Zr$_2$GeSiO$_8$ (#82) was studied in HSE06@PBE, where its calculated band-gap energy equals 6.0 eV.
Within vdW-DF-cx, a neutral Pt vacancy defect (Vac$_{\mathrm{Pt}}$) (next to 6 S) in PtSeS (#156) (36 atoms per supercell, pure elements as reference) (remark: doubtful: it includes the strain energy of another functional's geometry) is found to have a formation energy of 3.7 eV.
Within hybrid DFT (HSE06), Bi incorporated on the Ge sublattice (Bi$_{\mathrm{Ge}}$) (site 1 of 2) in ordered Ge$_{0.75}$Si$_{0.25}$O$_2$ (#65) (1 of 6 replaced) is found to have a calculated E$_{gap}$ (HOMO-LUMO) of 0.000 eV.
The (11$\bar{2}$0) surface of Si$_2$CGe (#160) (slab thickness = 6.7 Å) was studied in DFT (LDA), where its work function equals 4.6 eV.
A two-dimensional crystal of 3R graphite (C) (thickness of 2 layers) was studied in hybrid DFT (HSE06) (remark: doubtful), where its work function equals 4.3 eV. Measurements on C (graphene monolayer, P63/mmc) find a work function of 4.4 eV (monolayer, UPS).
orthorhombic tridymite (SiO2) (C2221) was studied in HSE06@PBE, where its calculated E$_g$^dir equals 7.293 eV. In the lab, SiO2 (P42/mnm) shows an optical gap of 8.75 eV (single crystal, 290 K, optical absorption threshold).
Within rVV10, a two-dimensional crystal of TiOCl (#59) (layer number N = 1) is found to have a mean density of states in a window of roughly ±0.2 eV centred on E$_F$ of 0.559 states/eV per atom.
Ba$_3$TaTi$_2$O$_9$ (#164) was studied in DFT-PBE, where its unit-cell parameter a equals 5.739 angstrom and its c equals 7.036 angstrom.
orthorhombic BaBr2 (Pnma) was studied in DFT-PBEsol, where its calculated E$_g$^dir equals 4.114 eV.
As incorporated on the Te sublattice (As$_{\mathrm{Te}}$) in Cd$_5$S$_3$SeTe (#160) (1 of 4 replaced) was studied in DFT-PBEsol, where its substitutional energy equals 0.9 eV.
Within SevenNet-0 (machine-learned potential), Cs$_3$Mg$_3$BrCl$_8$ (#8) is found to have a shear modulus (VRH average) of 8.79 GPa, a Young's modulus (Voigt–Reuss–Hill average) of 22.86 GPa, a maximum zone-centre vibrational frequency of the computational cell of 296.3 cm^-1, an alloy formation enthalpy from the R$\bar{3}$m parent compounds CsMgCl$_3$ and CsMgBr$_3$ of 0.426 meV atom⁻¹, an isotropic Poisson ratio (VRH) of 0.301 and a longitudinal wave velocity of the polycrystalline aggregate of 3.127 km/s.
The (110) surface of ordered PbTe$_{0.5}$S$_{0.5}$ (#123) (slab thickness = 9.5 Å) was studied in HSE06@PBE, where its VBM depth below vacuum equals 4.6 eV.